Task: estimate the DFT-PBEsol result for Hf3Ni3GeSi2 (P-62m) (at 12 gigapascals).
Answer: computed energy band gap 0.00 eV

Task: estimate the DFT-PBEsol result for B-Nb2O5 (C2/c) (-1.5% [100] uniaxial strain, lateral dimensions fixed) (remark: doubtful).
Answer: harmonic mean of the directional hole effective masses 3.233 m_e

Q: What does MACE-MPA-0 (machine-learned potential) give for ordered Ca0.5Sr0.5SnO3 (P4/mmm)?
A: The incompressibility is 146 GPa.

Task: estimate the SCAN result for δ-TiN.
Answer: volume per atom 9.5 Å³ per atom
Experimentally, it has a volume of 9.51 Å³/atom (diffraction).

Task: estimate the rev-vdW-DF2 result for SbBN2 (P-6m2).
Answer: DOS near EF (about ±0.2 eV) 0.422 states/eV per atom

Q: What does DFT-PBEsol give for ordered Sn0.125Si0.875 (P3m1) ((0001)-plane biaxial strain: +2%, cell clamped out of plane)?
A: The mean nearest-neighbour (NN) spacing is 2.402 Å, the minimum first-shell distance around Sn is 2.527 Å and the longest Sn bond length in the first coordination shell is 2.607 Å.

Q: What does GFN1-xTB (tight binding) give for Ga5AlAs5Sb (P3m1) (remark: doubtful: the k-mesh, or the interpolation on it, may be too coarse)?
A: The Voigt–Reuss–Hill shear modulus is 20.12 GPa, the VRH-averaged elastic modulus E is 54.07 GPa, the elastic stiffness c11 is 81.93 GPa, the elastic stiffness c12 is 56.37 GPa, the Voigt-Reuss-Hill Poisson ratio ν_VRH is 0.343 and the Vickers hardness (empirical model) is 3.039 GPa.

Task: estimate the DFT-PBE result for cubic perovskite BaMoO3 (+3% biaxial strain parallel to (110)).
Answer: DOS near EF (about ±0.2 eV) 0.426 states/eV per atom, strain-induced change in total energy 20.63 meV per atom and direction-averaged in-plane stress σip (positive for tension) 8.046 GPa

Task: estimate the DFT-PBE result for HfMoS4 (Pm) (in the unit cell of WMoS4).
Answer: DOS near EF (about ±0.2 eV) 0.493 states/eV per atom

Q: What does DFT-PBE give for FeAlN2O8 (C2)?
A: The mass per unit volume is 2.919 g/cm³, the mean nearest-neighbour (NN) spacing is 1.458 Å, the a is 6.272 Å, the lattice parameter b is 6.450 Å, the lattice parameter c is 6.717 Å and the β (conventional cell) is 90.03 deg.

Task: estimate the DFT-PBE result for SrZnSeTe (R3m).
Answer: volume per atom 27.7 Å³ per atom

Task: estimate the PBE+D3(BJ) result for ordered In0.5Ga0.5Te (P-6m2).
Answer: lowest optical-branch frequency at the BZ center (negative for an imaginary mode) 19.88 cm-1

Q: What does HSE06@PBE give for ZnSnO2 (P4mm)?
A: The computed smallest valence-to-conduction band gap at the same k-point is 2.527 eV.

Q: What does PET-MAD-S 1.6 (machine-learned potential) give for MgO (Fm-3m) (+3% uniaxial deformation along [111])?
A: The volume per atom is 9.5 Å³ per atom.
Experimentally, unstrained MgO (Fm-3m) has a volume of 9.34 Å³/atom (diffraction).

Task: estimate the GW (G0W0@PBE) result for ordered InSe0.5S0.5 (P-6m2).
Answer: computed energy band gap 1.10 eV

Task: estimate the DFT (LDA) result for Na2HfVO4 (P4/mmm) (remark: doubtful: it includes the strain energy of another functional's geometry).
Answer: formation energy from the elements -2.51 eV atom⁻¹

Task: estimate the DFT (LDA) result for InN (P-6m2).
Answer: volume per atom 12.6 Å³ per atom
Experiment gives InN (P63mc) a volume of 15.39 Å³/atom (diffraction).

Task: estimate the DFT (r2SCAN) result for Ta2MoC3 (C2/m) (-1.5% uniaxial deformation along [001]).
Answer: a 13.69 Å, lattice parameter b 3.160 Å, lattice parameter c 6.169 Å, mass per unit volume 12.61 g/cm³, mean nearest-neighbour (NN) spacing 2.199 Å and minimum first-shell distance around Ta 2.189 Å

Task: estimate the DFT-PBEsol result for Fe3Co2Ni (P-3m1) (+1.5% biaxial strain parallel to (0001)).
Answer: DOS near EF (about ±0.2 eV) 1.235 states/eV per atom, electron spin polarization in an energy window around EF -75.53 %, largest local spin magnetic moment μ_spin 2.714 μ_B and direction-averaged in-plane stress σip (positive for tension) 6.070 GPa

Task: estimate the DFT-PBE result for a 2D sheet of GeSb2Te4.
Answer: a 4.257 Å, mean nearest-neighbour (NN) spacing 2.982 Å, thickness excluding van der Waals radii 11.12 Å, minimum first-shell distance around Ge 2.831 Å and longest Ge bond length in the first coordination shell 2.831 Å

Task: estimate the DFT (LDA) result for SiC (P-6m2).
Answer: volume per atom 13.1 Å³ per atom
Experimentally, SiC (R3m) has a volume of 10.35 Å³/atom (diffraction).

Task: estimate the DFT-PBE result for Au (Im-3m).
Answer: mass per unit volume 18.20 g/cm³, mean nearest-neighbour (NN) spacing 2.858 Å, a 3.300 Å and ⟨d⟩ from the Au site to its 8 NNs 2.858 Å
When Au (native gold, Fm-3m) is measured, the density is 19.3 g/cm³.

Task: estimate the RPBE result for MgSiN2 (P3m1) ((0001)-plane biaxial strain: +1.5%, cell clamped out of plane) (remark: doubtful).
Answer: ⟨ε∞⟩ 4.902 and long-wavelength index of refraction (isotropic average) 2.214

Q: What does SevenNet-0 (machine-learned potential) give for BaCo2ZrO6 (P4/mmm)?
A: The elastic stiffness c44 is 8.18 GPa.

Task: estimate the DFT (r2SCAN) result for Al6O (R-3m).
Answer: volume per atom 21.5 Å³ per atom

Task: estimate the DFT-PBEsol result for MnCoPd (I4mm).
Answer: volume per atom 12.5 Å³ per atom

Task: estimate the DFT-PBE result for C54 TiSi2 (-2.4% biaxial strain parallel to (001)).
Answer: a 4.688 Å, lattice parameter b 8.067 Å, lattice parameter c 8.625 Å, mass per unit volume 4.237 g/cm³, mean nearest-neighbour (NN) spacing 2.536 Å and minimum first-shell distance around Ti 2.554 Å
Measurements on TiSi2 (Fddd) find a = 4.8, b = 8.268, c = 8.552 Å (diffraction, on the paper's own axes). Measurements on unstrained TiSi2 (Fddd) find a density of 4.07 g/cm³.

Q: What does DFT-PBEsol give for ordered Sr0.5Ca0.5MnO3 (P4/mmm) (remark: not the ground state)?
A: The a is 5.311 Å, the lattice parameter c is 3.752 Å, the mass per unit volume is 5.234 g/cm³ and the mean nearest-neighbour (NN) spacing is 2.030 Å.

Q: What does MACE-MPA-0 (machine-learned potential) give for Li3As (P63/mmc)?
A: The volume per atom is 16.3 Å³ per atom.
In experiments on it, the volume is 16.27 Å³/atom (diffraction).

Task: estimate the DFT-PBEsol result for GaAl3N4 (Pm) (-1% biaxial strain in the (010) plane).
Answer: lowest optical-branch frequency at the BZ center (negative for an imaginary mode) 172.8 cm-1, ⟨ε∞⟩ 4.830 and long-wavelength index of refraction (isotropic average) 2.198

Q: What does DFT (r2SCAN) give for L12 Ni3Mn (Pm-3m)?
A: The DOS near EF (about ±0.2 eV) is 0.480 states/eV per atom, the mean magnitude of the group velocity on the Fermi surface is 4.208 10⁵ m/s, the electron spin polarization in an energy window around EF is -34.04 %, the Voigt–Reuss–Hill shear modulus is 95.91 GPa, the VRH-averaged elastic modulus E is 245.6 GPa and the elastic stiffness c11 is 257.8 GPa.

Q: What does DFT (LDA) give for CdSnSTe (R3m)?
A: The formation energy from the elements is -0.38 eV atom⁻¹.